First-principles data

At the DFT (r2SCAN) level, MoP2 in C2/m (-1.2% uniaxial strain along [001]) shows a volume of 14.6 Å³ per atom.

According to DFT (PBEsol), IrCo3 in Imm2 (-0.8% (001) biaxial strain) has a distance from Co to its farthest first-shell neighbor of 2.563 Å and a perpendicular strain ε_⊥ along the (001) normal of 0.576 %.

According to r²SCAN+rVV10, CO2 in Pbcn (remark: doubtful) has a volume of 13.8 Å³ per atom. In experiments on CO2 (Pa-3), the volume is 14.82 Å³/atom (150 K, diffraction).

According to DFT (r2SCAN), Ag2Cu2Zn in R-3m has an enthalpy of formation of 0.06 eV/atom.

According to r²SCAN+rVV10, Bi2GaSbTe6 in Pm (lattice parameters set to Bi2InSbTe6 values) has a calculated direct band gap of 0.780 eV.

At the r²SCAN+rVV10 level, HgCN2 in P21/c (-0.5% biaxial strain in the (001) plane) shows a 50th-percentile optical transition energy of 6.603 eV.

According to r²SCANh, N in P-1 (uniaxial [010] strain of +0.75%) has a calculated direct band gap of 8.701 eV. In the lab, N2 (Pa-3) shows an optical gap of 8.5 eV (film, 6 K, VUV absorption).

According to DFT (r2SCAN), Sc4ZnAuAg6 in I4mm has a volume of 18.3 Å³ per atom.

According to DFT (PBEsol), Y2TaNbO8 in P2 has a calculated direct band gap of 3.807 eV.

At the DFT-LDA level, Ca3SiO in Imma (uniaxial [100] strain of -1%) shows a strain-induced change in total energy of 0.865 meV per atom and a uniaxial stress (tension positive) of -1.425 GPa.

According to vdW-DF-C09, Rh4CuZnGa2 in P4/mmm (ordered P4/mmm structure with 33% unlike-atom pairs) has a density of states within about 0.4 eV of the Fermi energy of 0.661 states/eV per atom.

According to HSE06+D3, SiI3 in R-3 has a cell length a of 7.398 Å, a unit-cell parameter c of 23.15 Å, a ρ of 3.712 g cm⁻³ and an average nearest-neighbor distance ⟨d_NN⟩ of 2.413 Å. In experiments on it, a = 7.144, c = 22.213 Å (single crystal, 173 K, single-crystal X-ray diffraction).

At the DFT (PBEsol) level, AgMnS2 in R3m shows an orbital magnetic moment of the most magnetic element of 0.014 μB.

At the hybrid DFT (HSE06) level, Al8SiCN4S2 in Amm2 (-4.5% uniaxial strain along [100]) shows a calculated band gap of 0.00 eV.

According to HSE06+D3, Mo2SSe3 in Pmn2_1 has an energy relative to the ordered P21/m structure of 0.308 meV per atom.

At the PET-OMAD-S (machine-learned potential) level, ZnInSnN3 in Cc (remark: without LO-TO splitting) shows a highest Γ-point phonon frequency of 626 1/cm.